Simulation summary

Zr$_{3}$Lu$_{2}$O$_{9}$ (P1, No. 1) was studied in HSE, where its calculated E$_{gap}$ equals 5.65 eV.
melilite-type Be$_{2}$LiNa$_{2}$F$_{7}$ was studied in DD-r2SCANH, where its calculated E$_{gap}$ equals 14.09 eV.
Fe$_{4}$O$_{11}$P$_{2}$ (C2, No. 5) was studied in GGA-PBE, where its calculated E$_{gap}$ equals 0.17 eV.
LuKSe$_{2}$ (R$\bar{3}$m, No. 166) was studied in HSE, where its calculated E$_{gap}$ equals 2.85 eV.
Within r²SCAN, NaZn₄SbAs₂ (R3̄m) is found to have a calculated E$_{gap}$ of 0.00 eV.
PbBaF$_{6}$ (R$\bar{3}$m, No. 166) was studied in r2SCAN0, where its calculated E$_{gap}$ equals 6.93 eV.
MnSr$_{2}$TeO$_{6}$ (P2$_{1}$/c, No. 14) was studied in r2SCAN+U, where its calculated E$_{gap}$ equals 1.78 eV.
NbLi$_{3}$S$_{4}$ (I$\bar{4}$2m, No. 121) was studied in HSE, where its calculated E$_{gap}$ equals 3.43 eV.
Within HSE, cubic PbCsCl$_{3}$ is found to have a calculated E$_{gap}$ of 2.65 eV.
V3Cr2Al2C3 (R-3m) was studied in r²SCAN, where its calculated E$_{gap}$ equals 0.00 eV.
Within HSE, ZnHfN2 (P3m1) is found to have a calculated E$_{gap}$ of 3.36 eV.
Within r2SCAN+U, Cr$_{3}$Mn$_{2}$LiO$_{8}$ (R3m, No. 160) is found to have a calculated E$_{gap}$ of 1.12 eV.
Within HSE, CaSr$_{3}$SiI$_{4}$ (C2/m, No. 12) is found to have a calculated E$_{gap}$ of 0.85 eV.
K$_{2}$CsAs (Fm$\bar{3}$m, No. 225) was studied in HSE, where its calculated E$_{gap}$ equals 1.57 eV.
Within HSE, TiCuF$_{6}$ (P$\bar{1}$, No. 2) is found to have a calculated E$_{gap}$ of 4.56 eV.
Co$_{4}$NaF$_{10}$ (C2/c, No. 15) was studied in r2SCAN+U, where its calculated E$_{gap}$ equals 0.41 eV.
ScTl$_{3}$F$_{6}$ (P4/mnc, No. 128) was studied in HSE, where its calculated E$_{gap}$ equals 4.39 eV.
AcBr$_{3}$ (P6$_{3}$/m, No. 176) was studied in r2SCAN+rVV10, where its calculated E$_{gap}$ equals 4.55 eV.
Cm$_{2}$Mo$_{3}$Si$_{4}$ (P2$_{1}$/c, No. 14) was studied in r²SCAN, where its calculated E$_{gap}$ equals 0.00 eV.
CrTcO4 (P21/c) was studied in r2SCAN+U, where its calculated E$_{gap}$ equals 0.08 eV.
BaKSb (P$\bar{6}$2m, No. 189) was studied in HSE, where its calculated E$_{gap}$ equals 1.21 eV.
Within HSE, VCrO$_{2}$F (Cc, No. 9) is found to have a calculated E$_{gap}$ of 0.52 eV.
Within HSE06 with spin-orbit coupling, BiPb$_{3}$Cs$_{3}$Sb$_{2}$ (P3m1, No. 156) is found to have a calculated E$_{gap}$ of 0.07 eV.
Within HSE, HfCuCsS$_{3}$ (Cmcm, No. 63) is found to have a calculated E$_{gap}$ of 1.67 eV. In the lab, HfCuCsS3 (Cmcm) shows a band gap of 1.7 eV (powder, diffuse reflectance).